Calculated properties

When CdVF₆ (Fm3̄m) (spins ferromagnetic) is calculated with MGGAC, the largest local magnetic moment (spin contribution) is 1.014 Bohr magnetons.
We ran GGA-PBEsol on Rb₂MnF₅ (P4/mmm) and found that its largest local magnetic moment (spin contribution) is 3.644 Bohr magnetons. When Rb2MnF5 (P4/mmm) is measured, the ordered moment is 3.3 μB (for Mn, give or take 0.1, by neutron diffraction, on a powder).
When CuMoO₄ (P2/c) is calculated with r²SCAN, the largest local magnetic moment (spin contribution) is 0.684 Bohr magnetons.
We ran HSE06 on antifluorite K₂ReCl₆ (Fm3̄m) (remark: not the ground state) and found that its largest local magnetic moment (spin contribution) is 2.613 Bohr magnetons. Experimentally, it has an ordered moment of 2.6 μB (for Re, neutron diffraction).
We ran r²SCAN on H8Fe3P2O12 (P21/c) and found that its largest local magnetic moment (spin contribution) is 3.546 Bohr magnetons. In the lab, H8Fe3P2O12 (P21/c) shows an ordered moment of 4.6 μB (for Fe, neutron diffraction).
When Li₂MoF₆ (P312) (-0.5% biaxial strain in the (0001) plane) is calculated with HSE06, the largest local magnetic moment (spin contribution) is 1.768 Bohr magnetons.
When MnN₂Se₂ (P3̄m1) (+3% biaxial strain in the (0001) plane) is calculated with LAK, the largest local magnetic moment (spin contribution) is 3.527 Bohr magnetons.
When double perovskite La₂FeCoO₆ (R3̄) (-1.5% uniaxial strain along [0001]) is calculated with GGA-PBEsol, the largest local magnetic moment (spin contribution) is 3.351 Bohr magnetons, the E_strained − E_unstrained is 1.847 meV per atom and the σ (uniaxial, tension positive) is -3.543 GPa.
When NaAgRuCl6 (P312) is calculated with CAM-B3LYP, the largest local magnetic moment (spin contribution) is 1.643 Bohr magnetons.
We ran M06 on ScCr2AlO6 (R3) (+1.6% uniaxial strain along [0001]) and found that its largest local magnetic moment (spin contribution) is 3.006 Bohr magnetons.
When Rb₄MoS₄ (P4̄3m) (+3.6% shear strain between [110] and [001]) is calculated with rSCAN, the largest local magnetic moment (spin contribution) is 1.180 Bohr magnetons.
When L12 MnPt₃ (spins up-up-down-down) is calculated with BEEF-vdW, the largest local magnetic moment (spin contribution) is 3.897 Bohr magnetons. When MnPt3 (Cu3Au type, Pm-3m) is measured, the ordered moment is 3.6 μB (for Mn, 77 K, atomically ordered).
When ZrCrSb (Pnma) is calculated with PBEsol+U, the largest local magnetic moment (spin contribution) is 3.853 Bohr magnetons.
When Mn2GeCl6 (C2/m) (spins parallel) is calculated with HSE06, the largest local magnetic moment (spin contribution) is 4.509 Bohr magnetons.
When C₁₄H₈Fe₂N₆O₄S₄ (P1̄) (at 8 GPa) is calculated with r2SCAN+D3(BJ), the largest local magnetic moment (spin contribution) is 1.829 Bohr magnetons.
We ran GGA-PBEsol on MnB₂GeO₆ (R3̄) (spins alternating (10-11) planes) and found that its largest local magnetic moment (spin contribution) is 4.356 Bohr magnetons and its energy referenced to the solution from a ferromagnetic initial guess is -4.93 meV per Mn atom.
We ran HISS on CdMn₃Se₂Te₂ (R3m) (remark: not the ground state) and found that its largest local magnetic moment (spin contribution) is 4.657 Bohr magnetons.
When NdRu₂AsP (I4mm) (on the lattice of LaRu2AsP) is calculated with GGA-PBEsol, the largest local magnetic moment (spin contribution) is 3.345 Bohr magnetons.
We ran HSE06 on TlVS₂O₈ (C2/m) and found that its largest local magnetic moment (spin contribution) is 1.866 Bohr magnetons.
We ran r²SCAN on NiZrO₃ (R3̄) (on the lattice of NiTiO3) and found that its largest local magnetic moment (spin contribution) is 1.639 Bohr magnetons.
When CsK₂Cr₃Te₆ (C2/m) (spins alternating (001) planes) is calculated with r²SCAN, the largest local magnetic moment (spin contribution) is 3.395 Bohr magnetons and the energy relative to the FM-initialized state is -0.55 meV per Cr atom.
When MgMnCl₆ (P312) is calculated with TASK, the largest local magnetic moment (spin contribution) is 3.267 Bohr magnetons.
When Mg2MoInO6 (R3) (+2% biaxial strain in the (0001) plane, other dimensions held) is calculated with GGA-PBEsol, the largest local magnetic moment (spin contribution) is 0.466 Bohr magnetons, the E_strained − E_unstrained is 9.377 meV per atom and the mean in-plane normal stress in the tension-positive convention is 7.130 GPa.
We ran HSE06 on VSn4S4Se6 (P3m1) and found that its largest local magnetic moment (spin contribution) is 1.336 Bohr magnetons.
When wolframite NiWO₄ (+4.5% uniaxial strain along [010], other dimensions held) is calculated with r²SCAN, the largest local magnetic moment (spin contribution) is 1.686 Bohr magnetons, the E_strained − E_unstrained is 15.90 meV per atom and the σ (uniaxial, tension positive) is 10.53 GPa. Experimentally, NiWO4 (P2/c) has an ordered moment of 2.25 μB (for Ni, by neutron diffraction, on a single crystal).
We ran HSE06 on CsDyO₂ (R3̄m) and found that its largest local magnetic moment (spin contribution) is 4.878 Bohr magnetons.
We ran HSE06 on TbTlS2 (R-3m) and found that its largest local magnetic moment (spin contribution) is 5.899 Bohr magnetons.
When rhombohedral BiFeO₃ (+2.25% shear strain between [1-100] and [0001]) is calculated with LDA, the largest local magnetic moment (spin contribution) is 3.832 Bohr magnetons. In experiments on unstrained BiFeO3 (perovskite, R3c), the ordered moment is 3.7 μB (for Fe, neutron diffraction).
We ran B3PW91 on MnC₂N₂S₂ (C2/m) (spins up-up-down) and found that its largest local magnetic moment (spin contribution) is 4.456 Bohr magnetons and its energy relative to the solution from a ferromagnetic initial guess is -33.39 meV per Mn atom. In the lab, MnC2N2S2 (C2/m) shows an ordered moment of 4.02 μB (for Mn, at 1.5 K, by neutron diffraction, on a powder).
We ran LDA (VWN) on NdSCl (P4/nmm) and found that its largest local magnetic moment (spin contribution) is 3.083 Bohr magnetons.
When MnCoPtNi (Pmmm) is calculated with GGA-PBEsol, the largest local magnetic moment (spin contribution) is 2.877 Bohr magnetons.
We ran GGA-PBEsol on GeCu₂O₄ (C2/c) (-1.5% biaxial strain in the (110) plane, other dimensions held) (remark: doubtful: it relaxed to a cell whose proportions differ from the given one's by over 8%) and found that its largest local magnetic moment (spin contribution) is 0.558 Bohr magnetons, its E_strained − E_unstrained is 4.142 meV per atom and its mean in-plane normal stress in the tension-positive convention is -3.612 GPa. As measured, unstrained GeCu2O4 (I41/amd) has an ordered moment of 0.89 μB (for Cu, 2 K, neutron powder diffraction).